## AlCNb2 MAX phase in P6_3/mmc
r2SCAN results
remark: without LO-TO splitting
maximum zone-center phonon frequency (no LO-TO splitting): 633 cm-1

## CdP2Rb4 in R-3m
optB88-vdW results
remark: without LO-TO splitting
maximum zone-center phonon frequency (no LO-TO splitting): 330 cm-1

## antiperovskite OPbSr3 in Pm-3m, biaxially strained by -1% in the (110) plane
r2SCAN results
remark: without LO-TO splitting
maximum zone-center phonon frequency (no LO-TO splitting): 259 cm-1

## Ga3InS2Te2 in P3m1
LDA results
remark: without LO-TO splitting
maximum zone-center phonon frequency (no LO-TO splitting): 301 cm-1

## Al2As3Ga in I-4m2
PBEsol results
remark: without LO-TO splitting
maximum zone-center phonon frequency (no LO-TO splitting): 383 cm-1

## rhombohedral tungsten disulfide
GFN1-xTB (tight binding) results
remark: doubtful: it relaxed to a cell whose proportions differ from the given one's by over 8%; without LO-TO splitting
maximum zone-center phonon frequency (no LO-TO splitting): 445 cm-1
experiment: WS2 (P63/mmc): highest zone-centre phonon 438 cm⁻¹ (at 300 K, by infrared reflectance, on a pressed pellet)

## Ag2S4SiZn in I-4, -0.8% uniaxial deformation along [110]
PET-OMat-S (machine-learned potential) results
remark: without LO-TO splitting
maximum zone-center phonon frequency (no LO-TO splitting): 471 cm-1

## D019 Co3W, under uniaxial strain of -3% in the [0001] direction, other dimensions fixed
r2SCAN results
remark: without LO-TO splitting
maximum zone-center phonon frequency (no LO-TO splitting): 331 cm-1

## bismuth niobate in P2/c
PBEsol results
remark: without LO-TO splitting
maximum zone-center phonon frequency (no LO-TO splitting): 730 cm-1
experiment: BiNbO4 (Pnna): highest zone-centre phonon 894 cm⁻¹ (powder, Raman scattering at room temperature)

## BrHILa in R3m, at a pressure of 1 GPa
SevenNet-l3i5+D3(BJ) (machine-learned potential) results
remark: without LO-TO splitting
maximum zone-center phonon frequency (no LO-TO splitting): 1038 cm-1

## Al2As3In2Sb in P-4m2, +0.75% uniaxial deformation along [001]
MACE-MPA-0 (machine-learned potential) results
remark: without LO-TO splitting
maximum zone-center phonon frequency (no LO-TO splitting): 318 cm-1

## Pb6S5Se in C2/m
r2SCAN results
remark: without LO-TO splitting
maximum zone-center phonon frequency (no LO-TO splitting): 222 cm-1

## Zr2WAu in Fm-3m
PET-OMat-S (machine-learned potential) results
remark: without LO-TO splitting
maximum zone-center phonon frequency (no LO-TO splitting): 192 cm-1

## GaH6Y in R-3m
rVV10 results
remark: without LO-TO splitting
maximum zone-center phonon frequency (no LO-TO splitting): 1563 cm-1

## InSc2Te2Y in P4mm, +1.6% biaxial strain in (001), no Poisson relaxation
r2SCAN results
remark: without LO-TO splitting
maximum zone-center phonon frequency (no LO-TO splitting): 248 cm-1

## AlAs6B2GaIn2 in P1, lattice fixed to that of In2AlGaB2P6
PBEsol results
remark: without LO-TO splitting
maximum zone-center phonon frequency (no LO-TO splitting): 704 cm-1

## Sc3HfAl8 in P3m1
PBEsol results
remark: without LO-TO splitting
maximum zone-center phonon frequency (no LO-TO splitting): 478 cm-1

## SeTeW in C2/m
r2SCAN+D3(BJ) results
remark: without LO-TO splitting
maximum zone-center phonon frequency (no LO-TO splitting): 297 cm-1

## Ta3W6NbMo2 in Immm
r2SCAN results
remark: without LO-TO splitting
maximum zone-center phonon frequency (no LO-TO splitting): 260 cm-1

## AgF6KZr in P312, at a pressure of 5 GPa
r2SCAN results
remark: without LO-TO splitting
maximum zone-center phonon frequency (no LO-TO splitting): 591 cm-1

## Mg2SnS3O in Cm
PBEsol results
remark: without LO-TO splitting
maximum zone-center phonon frequency (no LO-TO splitting): 558 cm-1

## OZr4 in Pm-3m
PBEsol results
remark: without LO-TO splitting
maximum zone-center phonon frequency (no LO-TO splitting): 469 cm-1

## Ge5Si3 in Amm2
PET-OMAD-S (machine-learned potential) results
remark: without LO-TO splitting
maximum zone-center phonon frequency (no LO-TO splitting): 453 cm-1

## ordered K2S0.5Se0.5 in C2/m, lattice fixed to that of Tl4SSe
rVV10 results
remark: without LO-TO splitting
maximum zone-center phonon frequency (no LO-TO splitting): 244 cm-1